Simulation summary

LiMgAlSi3As6 in P21
functional: HSEsol
volume: 21.8 Å³/atom

Hf<sub>3</sub>SiO<sub>8</sub> in C2
functional: r2SCAN
volume: 10.6 Å³/atom

Na<sub>2</sub>Si<sub>6</sub>O<sub>13</sub> in C2/c
functional: r2SCAN
volume: 14.3 Å³/atom

SrSiN2 in C2/c
functional: r2SCAN
volume: 12.9 Å³/atom
lab value: SrSiN2 (P21/c): volume 13.81 Å³/atom (diffraction)

Y<sub>2</sub>Cu<sub>2</sub>O<sub>2</sub>(OH)SeS in R-3m
functional: r2SCAN+D4
volume: 14.7 Å³/atom

Li<sub>11</sub>AgZr<sub>4</sub>Nb<sub>4</sub>Te<sub>8</sub>O<sub>48</sub> in P1
functional: r2SCANh
volume: 11.1 Å³/atom

rock-salt PbSe in Fm-3m
functional: HSEsol
volume: 28.3 Å³/atom
lab value: volume 28.45 Å³/atom (120 K, diffraction)

NiPtBi2 in P-3m1
functional: r2SCAN+rVV10
volume: 20.8 Å³/atom

Ba<sub>2</sub>AgReO<sub>6</sub> in Fm-3m
functional: r2SCAN
volume: 15.0 Å³/atom

ThTaMoO<sub>6</sub> in P2<sub>1</sub>/c
functional: r2SCAN+U+rVV10
volume: 13.2 Å³/atom

BaLu<sub>2</sub>O<sub>4</sub> in Pnma
functional: HSE06
volume: 14.9 Å³/atom

Zr3Be4Bi2 in P-3m1
functional: r2SCAN+rVV10
volume: 18.4 Å³/atom

Ti<sub>3</sub>C<sub>2</sub>Sb in P-3m1
functional: r2SCAN
volume: 13.4 Å³/atom

Sc<sub>9</sub>Al<sub>4</sub>N<sub>6</sub> in C2/m
functional: r2SCAN
volume: 14.2 Å³/atom

Ag₂CeO₃ in C2/m
functional: r2SCAN
volume: 17.5 Å³/atom

Ti<sub>4</sub>Sn<sub>2</sub>C<sub>3</sub> in P-3m1
functional: r2SCAN
volume: 13.7 Å³/atom

Ta<sub>4</sub>Ru<sub>2</sub>Rh<sub>7</sub>Pt<sub>7</sub> in P4/mmm
functional: r2SCAN
volume: 14.8 Å³/atom

TbBi<sub>2</sub>O<sub>4</sub>Cl in P4/mmm
functional: HSE06
volume: 16.8 Å³/atom
lab value: volume 16.63 Å³/atom (diffraction)

MoFe6Sb4 in I4/mmm
functional: r2SCAN
volume: 18.3 Å³/atom

KV<sub>10</sub>S<sub>4</sub> in P4/mmm
functional: r2SCAN
volume: 16.3 Å³/atom

CaPtSiO5 in P212121
functional: r2SCAN
volume: 12.1 Å³/atom

Sr<sub>2</sub>MgSe<sub>3</sub> in Cmc2<sub>1</sub>
functional: r2SCAN+rVV10
volume: 28.2 Å³/atom

Ac2TeSe in Fd-3m
functional: r2SCAN+rVV10
volume: 34.1 Å³/atom

Cd3BeTe4 in I-42m
functional: r2SCAN+rVV10
volume: 31.1 Å³/atom